According to DFT (PBEsol), monoclinic LaBi2Sn3O6Br3 [Cm] has an energy of formation of -1.67 eV per atom.
According to HSE06 hybrid DFT, MnFeB2 [Amm2] (remark: doubtful: it includes the strain energy of another functional's geometry) has an energy of formation of -0.16 eV per atom.
According to DFT (PBEsol), tetragonal Fr4NaLi3Te4 [I-42m] has an energy of formation of -1.00 eV per atom.
At the SOGGA level, monoclinic Hf2TiSnS4Se4 [C2/m] (remark: doubtful: it includes the strain energy of another functional's geometry) shows an energy of formation of -1.07 eV per atom.
According to BLYP, tetragonal CsO4Br [I4_1/amd] (remark: doubtful: it includes the strain energy of another functional's geometry) has an energy of formation of -0.31 eV per atom.
At the DFT-LDA level, rhombohedral BaPd2Au [R-3m] (remark: doubtful: it includes the strain energy of another functional's geometry) shows an energy of formation of -0.46 eV per atom.
According to r2SCAN+rVV10, CaGeO3 perovskite [Pnma] has an energy of formation of -2.55 eV per atom. When CaGeO3 (P-1) is measured, the formation enthalpy is -1280 kJ/mol (298 K, thermochemical tables).
At the DFT (PBEsol) level, tetragonal Ga5As4Sb [I-4] shows an energy of formation of -0.27 eV per atom.
According to SOGGA, hexagonal GdPd2Ga3 [P6/mmm] has an energy of formation of -0.80 eV per atom.
According to HSE06 hybrid DFT, ZrTiAg [I4mm] (remark: doubtful: it includes the strain energy of another functional's geometry) has an energy of formation of -0.05 eV per atom.
According to r2SCAN meta-GGA, Cu2HgSiS4 [I-42m] has an energy of formation of -0.51 eV per atom.
According to r2SCAN+rVV10+SOC, orthorhombic NaCdAs [Pnma] (remark: doubtful: it includes the strain energy of another functional's geometry) has an energy of formation of -0.49 eV per atom.
According to SevenNet-0+D3(BJ) (machine-learned potential), K4H3F [I4/mmm] has an energy of formation of -0.89 eV per atom.
According to HSE06 hybrid DFT, orthorhombic Ni5Sn [Cmmm] (remark: doubtful: it includes the strain energy of another functional's geometry) has an energy of formation of -0.12 eV per atom.
At the r2SCAN meta-GGA level, tetragonal MoWFe4Pt6 [I4/mmm] shows an energy of formation of -0.31 eV per atom.
According to r2SCAN meta-GGA, rhombohedral VTe2H [R3m] (remark: doubtful: it includes the strain energy of another functional's geometry) has an energy of formation of -0.28 eV per atom.
At the MACE-MPA-0 (machine-learned potential) level, monoclinic YLuSc2Ta4O16 [C2] shows an energy of formation of -3.36 eV per atom.
According to DFT (PBEsol), rhombohedral B12SbP [R3m] has an energy of formation of -0.11 eV per atom.
At the SevenNet-l3i5 (machine-learned potential) level, orthorhombic Ru6Al5P [Immm] shows an energy of formation of -0.72 eV per atom.
At the MS-B86bl level, hexagonal Ag3Cu [P-6m2] (remark: doubtful: it includes the strain energy of another functional's geometry) shows an energy of formation of 0.08 eV per atom.
At the r2SCAN meta-GGA level, monoclinic MnAu6Cd2 [C2/m] (remark: not the ground state; doubtful: it includes the strain energy of another functional's geometry) shows an energy of formation of -0.19 eV per atom.
According to r2SCAN+rVV10, α-technetium trichloride has an energy of formation of -0.98 eV per atom.
At the r2SCAN meta-GGA level, orthorhombic Sc8Te3Se5 [Imm2] shows an energy of formation of -1.60 eV per atom.
According to DFT (PBEsol), rhombohedral Sc4Tl3InSe8 [R-3m] has an energy of formation of -1.23 eV per atom.